{"formula": "RbGaAsH", "sg": "P3m1", "case": "on the lattice of RbAlAsH", "xc": "MS2", "theoretical energy band gap [eV]": 1.25}
{"formula": "Cu5Bi", "sg": "C2/m", "xc": "sX-LDA", "theoretical energy band gap [eV]": 0.00}
{"formula": "Rb2NaTa3O9", "sg": "P-3m1", "case": "on the lattice of K2NaTa3O9", "xc": "HSE", "theoretical energy band gap [eV]": 3.61}
{"formula": "Tl2FBr", "sg": "R-3m", "xc": "HSE", "theoretical energy band gap [eV]": 2.48}
{"formula": "IrAu3", "sg": "Pm-3m", "xc": "HSE", "theoretical energy band gap [eV]": 0.00}
{"formula": "In", "sg": "Cmcm", "xc": "optB88-vdW", "theoretical energy band gap [eV]": 0.00, "expt.": "In (I4/mmm): band gap = 0 eV (a metal, no gap)"}
{"formula": "LaNbO4", "sg": "I41/a", "case": "+1.6% biaxial strain in the (001) plane", "xc": "TM", "theoretical energy band gap [eV]": 4.19, "expt.": "unstrained LaNbO4 (monoclinic fergusonite, C2/c): band gap = 4.35 eV (powder, UV-vis diffuse reflectance)"}
{"formula": "TaPd", "sg": "P4/nmm", "case": "+3% biaxial strain in the (001) plane", "xc": "PBEsol+SOC", "theoretical energy band gap [eV]": 0.00}
{"formula": "Al3N2P", "sg": "Imm2", "case": "+0.8% biaxial strain in the (001) plane", "xc": "LDA", "theoretical energy band gap [eV]": 0.00}
{"formula": "NaScAg2Cl6", "sg": "R3", "case": "+1.5% biaxial strain in the (0001) plane", "xc": "LDA", "theoretical energy band gap [eV]": 2.48}
{"formula": "B2Al2N3As", "sg": "Cmm2", "xc": "r2SCAN+D4", "theoretical energy band gap [eV]": 0.00}
{"formula": "Pb3GeS4", "sg": "R-3m", "xc": "HSEsol+SOC", "theoretical energy band gap [eV]": 0.21}